{"compound": "Hf3SeS5", "space_group": "P31m", "system": "two-dimensional crystal, 1 layer thick", "method": "HSE06", "EA [eV]": 4.86}
{"compound": "silver gallium oxide AgGaO2", "space_group": "I-42d", "system": "(110) surface plane, 7.2 Å thick layer", "method": "PBEsol", "EA [eV]": 5.41}
{"compound": "rhombohedral In2O3", "observed": "a = 5.483, c = 14.493 Å (powder XRD), density = 7.311 g/cm³ (hexagonal)", "method": "PBE", "a-axis length [Å]": 5.564, "c-axis lattice parameter [Å]": 14.72, "crystal density [g/cm^3]": 7.008, "nearest-neighbor distance averaged over all atoms [Å]": 2.151, "smallest interatomic separation [Å]": 2.151}
{"compound": "B20 RhSi", "space_group": "P213", "observed": "RhSi (P21/c): volume = 13.04 Å³/atom (diffraction)", "method": "PBE", "average volume per atom [Å³/atom]": 13.1}
{"compound": "MnP-type PtSi", "system": "neutral O interstitial (O_i), supercell of 32 atoms, under platinum-rich conditions", "method": "PBEsol", "defect formation enthalpy ΔHf [eV]": -0.34}
{"compound": "Ga2Al3P5", "space_group": "Cm", "system": "(010) surface, 7.7 Å film", "method": "HSE06@PBE", "EA [eV]": 3.96}
{"compound": "ordered AlP0.75As0.25", "space_group": "Amm2", "system": "neutral Al-on-As antisite (Al_As), 32-atom supercell, elemental reference states", "method": "PBE", "defect formation enthalpy ΔHf [eV]": 3.81}
{"compound": "tetragonal YOCl", "system": "neutral vacant Cl site (Va_Cl), 24-atom supercell, elemental reference states", "method": "PBE", "defect formation enthalpy ΔHf [eV]": 3.92}